Simulation summary

Within HSE12s, cubic In in Im-3m, #229 is found to have a density of states N(E) averaged over approximately EF ± 0.4 eV of 0.427 states/eV per atom. Within PBEsol+D3(BJ), tetragonal Ag2CdSiTe4 in I-42m, #121 is found to have a formation enthalpy of 0.0 eV per atom. When CaTa2O6 (phase not stated) is measured, the band gap is 4.0 eV. Within vdW-DF2, monoclinic CaTa2O6 in C2/m, #12 is found to have a calculated band gap Eg of 4.1 eV. hexagonal Ti4C2GeSn in P-6m2, #187 was studied in r²SCAN, where its V/N equals 14 Å3/atom. rhombohedral TiNbC2 in R3m, #160 was studied in HSE12s+SOC, where its V/N equals 11 Å3/atom. When unstrained TaPd3 (I4/mmm) is measured, the volume is 15.01 Å³/atom (diffraction). D022 TaPd3 in I4/mmm, #139 (+3% biaxial strain in the (001) plane) was studied in r²SCAN, where its V/N equals 16 Å3/atom. tetragonal AgAuZnGeTe4 in I-4, #82 was studied in PET-MAD-S 1.6 (machine-learned potential) (remark: without LO-TO splitting), where its top zone-centre optical mode equals 205 cm^-1. tetragonal ordered CuBr0.5I0.5 in P42cm, #101 was studied in PBEsol+D3(BJ) (remark: without LO-TO splitting), where its top zone-centre optical mode equals 318 cm^-1. orthorhombic Ir2In2B in Immm, #71 was studied in HSE (remark: without LO-TO splitting), where its top zone-centre optical mode equals 620 cm^-1. rhombohedral LaAg3AuIn in R3m, #160 was studied in MACE-MPA-0 (machine-learned potential), where its formation enthalpy equals -0.3 eV per atom. CuAl2-type Ta2Ni in I4/mcm (+2% biaxial strain in the (100) plane) was studied in r2SCAN+SOC, where its density of states N(E) averaged over approximately EF ± 0.2 eV equals 0.868 states/eV per atom, its elastic strain energy equals 13.24 meV per atom and its mean in-plane normal stress in the tension-positive convention equals 6.751 GPa. Within OFR2, MoPt2Ni in P4/mmm is found to have a V/N of 14 Å3/atom. Within PET-OMAD-S (machine-learned potential), MgY3N in Pm-3m (+3% biaxial strain in the (001) plane) is found to have a lowest ω_opt(Γ) (< 0 if imaginary) of 116.6 cm^-1. rhombohedral Ga7P2As3Sb2 in R3m, #160 was studied in r²SCAN, where its crystal density equals 5.098 g/cm³, its mean nearest-neighbour (NN) spacing equals 2.442 Å, its lattice parameter a equals 4.060 Å, its c-axis length equals 69.72 Å and its average distance from the Ga site to its 4 nearest neighbors equals 2.489 Å. Within B1WC, rhombohedral ordered Mg0.5Cd0.5O in R3m, #160 (+1.2% biaxial strain in the (0001) plane) is found to have a calculated band gap Eg of 2.0 eV. Within optB88-vdW, TaNbPd2 in P4/mmm (remark: doubtful) is found to have a ⟨vF⟩ of 4.581 10⁵ m/s.